Q: What does LDA give for ZrMo₂HfSi₄ (Pmm2) (at p = 4 GPa)?
A: The electronic density of states near the Fermi level (within about 0.2 eV) is 0.418 states/eV per atom.

Task: estimate the PBEsol result for CSi₃ (P-4m2).
Answer: B0 128 GPa

Task: estimate the LDA result for rock-salt SnSe (Fm-3m) ((001) plane strained biaxially by +1.6%).
Answer: V/N 26.2 Å3/atom
When unstrained SnSe (Fm-3m) is measured, the volume is 27.27 Å³/atom (diffraction).

Task: estimate the revPBE+D3(BJ) result for Cs₂TlBiBr₆ (Fm-3m) ((001) plane strained biaxially by -0.75%).
Answer: calculated electronic band gap 1.72 eV